crystal	symmetry	system	theory	remark	result	experimental value
In3NPAs	P3m1	-	r2SCAN meta-GGA	-	enthalpy of formation -0.1 eV per atom	-
Pb3ZnS2Se2	Cm	-	r2SCAN+rVV10	-	calculated minimum direct energy gap 1.663 eV	-
1T-tantalum(IV) selenide	-	-	optB88-vdW	-	mean atomic volume 22 A^3/atom	TaSe2 (P63/mmc): volume 21.58 Å³/atom (diffraction)
InGaCdO4	R3m	-	PBE+D3(BJ)	-	calculated E_gap 0.6 eV	-
Zn4S2SeTe	P3m1	P3m1-ordered, unlike-pair fraction 30%	PET-MAD-S 1.6+D3(BJ) (machine-learned potential)	-	enthalpy of formation -0.8 eV per atom	-
InGaSb2	Cm	-	r2SCANh	-	calculated E_gap 0.4 eV	Ga0.5In0.5Sb (alloy, F-43m): band gap 0.34 eV
Cs3LaBr6	Fm-3m	-	SevenNet-l3i5 (machine-learned potential)	-	minimum optical phonon frequency ω_min at the Γ point (imaginary modes negative) -41.03 1/cm	-
MgZn3SnO6	R3m	+1% uniaxial strain along [1-100]	SevenNet-l3i5 (machine-learned potential)	-	strain-induced change in total energy 0.433 meV per atom; applied uniaxial stress (σ > 0 for tension) 1.123 GPa	-
Mo10Ge3Si3	Fmm2	-3.6% uniaxial strain along [100]	DFT (PBE)	-	a 4.784 Å; lattice parameter b 13.94 Å; c 14.01 Å; volumetric mass density 8.966 g/cm^3; mean nearest-neighbor separation 2.529 Å; shortest center-to-vertex distance in the Si coordination polyhedron 2.547 Å	-
Co4SiGe3	R3	-	r2SCAN meta-GGA	doubtful: it includes the strain energy of another functional's geometry	enthalpy of formation -0.1 eV per atom	-
Ca3SbVO7	I4mm	-	PET-OMat-S (machine-learned potential)	without LO-TO splitting	highest Γ-point phonon frequency 739 1/cm	-
AuAg2Sn	P-6m2	-	SevenNet-l3i5 (machine-learned potential)	without LO-TO splitting	highest Γ-point phonon frequency 175 1/cm	-
Mg3Al2N4	C2/c	-3% uniaxial strain parallel to [001]	PBE+D3(BJ)	-	strain-induced change in total energy 3.764 meV per atom; applied uniaxial stress (σ > 0 for tension) -3.502 GPa	-
Cs2Sn2Cl3I3	Pmmm	-	PET-OMAD-S+D3(BJ) (machine-learned potential)	-	Voigt–Reuss–Hill shear modulus 9.92 GPa; Young's modulus E in the Hill approximation 25.81 GPa; Poisson's ratio (Hill) 0.301; longitudinal wave speed cL in a polycrystal 2.833 km/s; vt (polycrystal) 1.510 km/s; Debye temperature from elastic constants 149.6 K	-
TaNbNi6	Pmm2	-1.5% biaxial strain parallel to (100)	SevenNet-l3i5 (machine-learned potential)	-	mean atomic volume 12 A^3/atom	-
In3GaTe2Se2	P3m1	+1% uniaxial strain along [1-100], other dimensions held	PBE+D3(BJ)	-	strain-induced change in total energy 0.399 meV per atom; applied uniaxial stress (σ > 0 for tension) 0.614 GPa	-